First-principles data

According to r2SCAN0, Rb2AgVS4 [Fddd] has a volume per atom of 29 Å³ per atom. Measurements on Rb2AgVS4 (Fddd) find a volume of 28.16 Å³/atom (diffraction). According to vdW-DF-cx, MgS [F4̄3m] has a cell parameter a of 5.673 Å. In the lab, it shows a = 5.62 Å (zincblende). According to BEEF-vdW, Pt₂Er [Fd3̄m] has a cell parameter a of 7.693 Å. Experiment gives Pt2Er (Fd-3m) a = 7.575 Å (diffraction). At the r2SCAN+D4 level, MnSn2 [I4/mcm] shows a cell parameter a of 6.697 Å and a c lattice constant of 5.544 Å. As measured, it has a = 6.66 Å (tI12). At the revPBE+D3 level, rhombohedral AlPrO₃ (remark: 4f levels left out) shows a theoretical Eg^dir of 4.17 eV. At the BEEF-vdW level, K2EuGeSe5 [P21/c] shows a magnetic moment of 0.8 μ_B/atom. According to revTPSS, ZrLa₂S₅ [Pnma] has a cell parameter a of 11.404 Å, a b lattice parameter of 8.270 Å and a c lattice constant of 7.389 Å. In experiments on it, a = 11.478, b = 8.201, c = 7.38 Å (100 K, diffraction, on the paper's own axes). At the revPBE+D3 level, half-Heusler CoZrSb [F4̄3m] shows an isotropic shear modulus of 89.9 GPa, a Young's modulus (isotropic average) of 225 GPa, an effective isotropic Poisson ratio of 0.253, an elastic constant C11 of 304 GPa, an elastic constant C12 of 76.7 GPa and an elastic constant C13 of 76.7 GPa. In experiments on it, the Young's modulus is 207 GPa (sound velocities). According to r2SCANh, B2 CuSc [Pm3̄m] has a cell parameter a of 3.241 Å. In the lab, it shows a = 3.256 Å (diffraction). According to optB86b-vdW, TaTlS₃ [Pnma] has a formation energy from the elements of -0.9 eV/atom. According to SCAN, sphalerite (ZnS) has an isotropic shear modulus of 36.5 GPa, a Young's modulus (isotropic average) of 95.6 GPa, an effective isotropic Poisson ratio of 0.308, an elastic constant C11 of 114 GPa, an elastic constant C12 of 68.0 GPa and an elastic constant C13 of 68.0 GPa. In experiments on it, the shear modulus is 31.5 GPa (295 K, Voigt-Reuss-Hill average of measured elastic constants), the Young's modulus is 75 GPa (zincblende), the Poisson's ratio is 0.29 (sphalerite, CVD material), the C11 is 98.1 GPa (zinc blende) and the C12 is 62.7 GPa (zinc blende). At the r2SCAN level, alpha-Bi2O3 [P21/c] shows a longitudinal elastic wave velocity of 3.22 km s⁻¹ and a speed of sound (shear) of 1.82 km s⁻¹. According to r2SCAN+rVV10, Ag₂NbS₈P₂ [Pnma] has a volume per atom of 21 Å³ per atom. In experiments on it, the volume is 20.92 Å³/atom (diffraction). At the revPBE+D3 level, δ-TiH₂ shows a magnetic moment of 0.0 μ_B/atom. According to MS2, Co₃O₄ [Fd3̄m] (remark: in its own antiferromagnetic order) has a magnetic moment of 0.0 μ_B/atom. According to PBE, kagome-staircase V₂Ni₃O₈ has a bulk modulus B0 of 131 GPa. Experiment gives it a bulk modulus of 143 GPa (powder, high-pressure X-ray diffraction to 7.6 GPa). At the HSEsol level, beta-FeB [Pnma] shows a formation energy from the elements of -0.2 eV/atom. Experimentally, it has a formation enthalpy of -71.13 kJ/mol (298 K). According to HSE06, wolframite-type WMgO₄ [P2/c] has a static dielectric constant ε0 of 14. When WMgO4 (P2/c) is measured, the static permittivity is 18 (298 K, component eps11, 5-500 kHz). According to PBE, eskolaite (Cr₂O₃) (remark: the highest of several in any direction) has a LO phonon frequency at Γ of 643 cm^-1. According to HSE06, rock-salt CaSe [Fm-3m] has a top Γ-point phonon frequency ν_max with the long-range dipole-dipole (LO-TO) correction of 263 cm^-1 and a LO phonon frequency at Γ of 263 cm^-1. Experimentally, CaSe (Fm-3m) has a zone-centre LO phonon of 220 cm⁻¹. According to vdW-DF-cx, cubic Mg₂Ge has an isotropic shear modulus of 44.5 GPa, a Young's modulus (isotropic average) of 103 GPa, an effective isotropic Poisson ratio of 0.164, an elastic constant C11 of 112 GPa, an elastic constant C12 of 20.9 GPa and an elastic constant C13 of 20.9 GPa. Experiment gives Mg2Ge (Fm-3m) a shear modulus of 46.9 GPa (single crystal, isotropic average of measured single-crystal elastic constants), a C11 of 118 GPa (single crystal, 298 K, adiabatic) and a C12 of 23 GPa (sound velocities). According to r2SCAN+D4, Hg₃Cs₂S₄ [Ibam] has a theoretical Eg^dir of 2.30 eV. When it is measured, the band gap is 2.81 eV (direct). At the r2SCAN level, C15 Laves phase Ir₂Ce shows a site-resolved spin magnetic moment of Ce of 0.38 Bohr magnetons. According to rev-vdW-DF2, hashemite (CrBaO₄) has a volume per atom of 15 Å³ per atom. As measured, it has a volume of 15.38 Å³/atom (diffraction).